Compound; Symmetry; Case; Theory; Remark; Result; expt.
rhombohedral ordered InP0.125As0.875; R3, #146; neutral As on the In site (site 1 of 4), supercell size: 32 atoms, reference: pure elements; TPSS; doubtful: it includes the strain energy of another functional's geometry; formation energy 1.0 eV; -
tetragonal Ti2CaSrO6(100) surface; I-42m, #121; 5.4 Å thick layer; DFT-PBEsol; -; electron affinity 2.4 eV; -
PdNiSi2; Pmn21; (010) surface, 5.4 Å film; WC; -; work function 4.9 eV; -
orthorhombic Ag2GeS3(100) surface; Cmc2_1, #36; 5.8 Å thick layer; DFT-PBEsol; -; "mean distance to the nearest neighbour 2.286 Å; distance between the film's outermost nuclei 3.861 Å; shortest distance between two atoms 2.193 Å"; -
monoclinic Ga2O3; -; -; DFT (r2SCAN); -; "lattice constant a 12.26 Å; lattice constant b 3.039 Å; lattice constant c 5.808 Å"; a = 4.982, c = 13.433 Å (298 K, on the paper's own axes)
W2Mo5; C2/m; -; PET-OMAD-S (machine-learned potential); -; formation energy 0.0 eV/atom; -
trigonal Zr2HfCN2; P-3m1, #164; -; DFT-PBEsol; -; "lattice constant a 3.240 Å; lattice constant c 7.916 Å"; -
In2Ga3PAs4; Cm; -; DFT (r2SCAN); -; "lattice constant a 7.107 Å; lattice constant b 4.105 Å; lattice constant c 16.94 Å"; -
tetragonal Pt4Ru; I4/mmm, #139; neutral Pt vacancy (next to 8 Pt and 4 Ru), 25-atom simulation cell, Pt-rich chemical potentials; DFT-PBEsol; doubtful: it includes the strain energy of another functional's geometry; formation energy 2.1 eV; -
anhydrite (CaSO4); -; (001) slab, 7.0 Å thick layer; hybrid DFT (HSE06); -; ionization potential 8.4 eV; -
monoclinic V2Cd2O7(110) surface; C2/m, #12; 5.5 Å thick layer; DFT-PBE; -; electron affinity 4.7 eV; -
rhombohedral Mo4W3; R3m, #160; substitutional Ta on the W site (next to 4 Mo and 4 W), 1 out of 12; TPSS; doubtful: it includes the strain energy of another functional's geometry; substitution energy -0.5 eV; -
CoNiAl2; P4/mmm; (110) surface, 9.9 Å film; DFT (r2SCAN); -; computed band gap 0.0 eV; -
ZnV2O6; C2; neutral Zn-on-V antisite, 36-atom cell; hybrid DFT (HSE06); doubtful: the moment doesn't fit the electron count, so bands are partly filled on this k-mesh; "computed widest gap near the Fermi level 1.750 eV; computed gap between filled and empty levels 0.000 eV; net spin moment of the cell 2 μB; largest spin moment on one atom 0.801 μB"; undoped ZnV2O6 (C2/m): band gap = 2.09 eV (powder, diffuse reflectance)
BN; -; ultrathin sheet; SCAN; -; computed band gap 5.2 eV; -
monoclinic Sn2CuAg5; Pm, #6; substitutional Au on the Ag site (site 2 of 5), (001) biaxial strain ε∥ = +0.8% (ordered-cell indexing), 10% Au; DFT-PBEsol; -; "lattice constant a 5.074 Å; lattice constant b 4.722 Å; lattice constant c 5.874 Å; mean distance from the doped site to its 12 nearest neighbours 2.922 Å; change in volume per atom 0.082 %"; -
RuMo; R-3m; (11-20) surface, 9.7 Å film; DFT-PBEsol; -; work function 4.0 eV; -
monoclinic NiCo2FeB2; Cm, #8; -; DFT-PBEsol; -; "density of states within about 0.4 eV of the Fermi level 1.029 states/eV per atom; spin polarisation near the Fermi level -41.94 %; largest spin moment on one atom 1.862 μB; energy of mixing from Fe3NiB2 and Co3NiB2 in the Fmm2 structure 7.340 meV/atom"; -
monoclinic SnMg2SiO6; Cc, #9; -; rigid-ion Morse (force field); -; "shear modulus (Hill average) 61.06 GPa; Young's modulus (Hill average) 157.8 GPa; highest zone-centre vibration of the computed cell 860.3 cm⁻¹; Poisson's ratio (Hill average) 0.292; longitudinal speed of sound in a polycrystal 6.875 km/s; transverse speed of sound in a polycrystal 3.727 km/s"; -
rutile-type SiO2(110) surface; -; 11.9 Å thick layer; DFT-PBEsol; -; computed smallest direct gap 3.893 eV; bulk SiO2 (P42/mnm): optical gap = 8.75 eV (single crystal, 290 K, optical absorption threshold)
trigonal ScLaTe3; P3m1, #156; -; PBE+D3(BJ); -; computed band gap 1.0 eV; -
monoclinic Ga3InP2Sb2; Cm, #8; -; DFT-PBEsol; -; volume 26 Å³/atom; -
monoclinic AuAlGa4In2Sb8; Cm, #8; -; PET-MAD-S 1.6 (machine-learned potential); -; "transverse speed of sound in a polycrystal 1.912 km/s; elastic Debye temperature 203.9 K"; -
monoclinic WTeSe; C2/m, #12; ultrathin sheet, 1-layer; rev-vdW-DF2; -; electron affinity 3.6 eV; -